In the lab, BAs (F-43m) at ambient pressure shows a volume of 13.63 Å³/atom (diffraction). Within GFN1-xTB (tight binding), zinc-blende BAs (under an applied pressure of 10 GPa) is found to have an average volume per atom of 12.4 Å^3/atom.
When K3AuO (Pm-3m) at ambient pressure is measured, the volume is 28.78 Å³/atom (diffraction). potassium gold oxide (K$_3$AuO) [Pm$\bar{3}$m] (under an applied pressure of 4.5 GPa) was studied in DFT (PBEsol), where its average volume per atom equals 24.3 Å^3/atom.
Within MACE-MPA-0 (machine-learned potential), half-Heusler HfPtGe (+2% equibiaxial strain in (110)) is found to have an average volume per atom of 19.9 Å^3/atom.
ZrTiC2 [P4/nmm] (2 + 2 superlattice) was studied in WC, where its average volume per atom equals 11.5 Å^3/atom.
Experiment gives BaS (Fm-3m) at ambient pressure a volume of 32.58 Å³/atom (diffraction). Within MACE-MPA-0 (machine-learned potential), B1 BaS (under an applied pressure of 2 GPa) is found to have an average volume per atom of 32.4 Å^3/atom.
When NbC (Fm-3m) is measured, the volume is 11.16 Å³/atom (diffraction). niobium carbide (NbC) [Pm$\bar{3}$m] was studied in DFT (r2SCAN), where its average volume per atom equals 13.9 Å^3/atom.
Within DFT (r2SCAN), WC-type MoC is found to have an average volume per atom of 10.3 Å^3/atom.
In experiments on H2CdO2 (Cm), the volume is 9.85 Å³/atom (diffraction). Within PBE+D3(BJ), H2CdO2 [P-3m1] is found to have an average volume per atom of 10.1 Å^3/atom.